[SCAN+rVV10] CdTe (I4/mmm): computed bandgap energy = 0.0 eV; vs lab value: CdTe (F-43m): band gap 1.44 eV
[DFT-HSE06] Ti4AgAl5 (P4/mmm, #123): computed bandgap energy = 0.0 eV
[rVV10] C26H26Br2N2O3 (P-1, #2): ρ_calc = 1.583 g/cm3, mean distance to the closest neighbouring atom = 1.192 Å, lattice parameter a = 8.445 Å, cell length b = 12.78 Å, c = 12.88 Å, avg. NN distance at the O site (2 neighbors) = 1.385 Å
[DFT-PBEsol] TiGeSe (P4/nmm), -0.5% uniaxial strain along [100]: energy relative to the unstrained structure = 0.341 meV/atom, σ (uniaxial, tension positive) = -0.963 GPa
[DFT-r2SCAN] HfVMo2N4 (P3m1, #156), +1% biaxial strain in the (0001) plane, other dimensions held: mean distance to the closest neighbouring atom = 2.165 Å, distance from nitrogen to the closest atom in its first coordination shell = 2.092 Å, distance from nitrogen to the furthest atom in its first coordination sphere = 2.261 Å
[DFT-r2SCAN] TaMoRu3Co3 (P-4m2, #115): V/N = 13 Å³/atom
[SevenNet-0 (machine-learned potential)] moganite (silicon(IV) oxide), +1.5% uniaxial strain along [100]: energy relative to the unstrained structure = 0.274 meV/atom, σ (uniaxial, tension positive) = 0.742 GPa
[DFT-r2SCAN] Ir7RhNi2 (P3m1, #156), +3% uniaxial strain along [0001]: σ (uniaxial, tension positive) = 11.02 GPa
[DFT-r2SCAN] Ti4Ru (R-3m, #166): lattice parameter a = 4.463 Å, c = 13.87 Å, ρ_calc = 6.090 g/cm3, mean distance to the closest neighbouring atom = 2.603 Å
[DFT-PBEsol] CrRhAs (P-62m, #189), spins parallel: density of electronic states g(E) within roughly 0.2 eV on either side of the Fermi level = 0.946 states/eV per atom, spin polarization near the Fermi level = 28.74 %, largest on-site spin moment = 3.144 μ_B; vs lab value: CrRhAs (P-62m): ordered moment 2.21 μB (for Cr, 3.5 K, neutron powder diffraction)
[DD-RSH-CAM] CH4N2Se (Pnma, #62): computed bandgap energy = 6.0 eV
[AM05] TiPdGe (P-62m, #189), +2.4% uniaxial strain along [0001]: density of electronic states g(E) within roughly 0.2 eV on either side of the Fermi level = 0.595 states/eV per atom
[DFT-HSE06] SrCaSe4 (Cmmm, #65): density of electronic states g(E) within roughly 0.4 eV on either side of the Fermi level = 0.272 states/eV per atom
[HSE06+D3] InS (indium(II) sulfide) (P63/mmc, #194), at 2 GPa: lattice parameter a = 3.826 Å, c = 15.91 Å, ρ_calc = 4.836 g/cm3, mean distance to the closest neighbouring atom = 2.496 Å, distance from sulfur to the closest atom in its first coordination shell = 2.496 Å, distance from sulfur to the furthest atom in its first coordination sphere = 2.496 Å; vs lab value: InS (Pnnm) at ambient pressure: density 5.18 g/cm³
[OFR2] HfAuGa (P-62m, #189): V/N = 18 Å³/atom
[DFT-r2SCAN] Sc5RhAu4 (P4/mmm, #123): V/N = 19 Å³/atom
[DFT-PBEsol] chalcostibite CuSbS2 (Pnma): V/N = 20 Å³/atom; vs lab value: volume 20.69 Å³/atom (diffraction)
[DFT-PBEsol] FeCo4Pt6Mn (Pmm2, #25): magnetic moment = 1.3 μB/atom
[DFT-PBEsol] Ga4GeSb2Se (I-42m, #121) (remark: without LO-TO splitting): highest phonon wavenumber at q = 0 (without LO–TO splitting) = 258 cm⁻¹
[DFT-PBEsol] Ir2AgCu3Al2 (R3m, #160), +2% biaxial strain in the (0001) plane: V/N = 14 Å³/atom
[DFT-PBEsol] Rh6CoNiAl8 (I4/mmm): computed bandgap energy = 0.0 eV
[PET-OMat-S (machine-learned potential)] ScAgNiGa (P-6m2, #187): lowest zone-center optical phonon frequency (negative if imaginary) = 82.67 cm⁻¹
[r2SCAN+D3(BJ)] HfS3 (hafnium trisulphide) (P21/m, #11), +1.5% uniaxial strain along [100]: V/N = 20 Å³/atom
[DFT-r2SCAN] Sr3Zn4Si2 (C2/m, #12), at 6 GPa: density of electronic states g(E) within roughly 0.2 eV on either side of the Fermi level = 0.379 states/eV per atom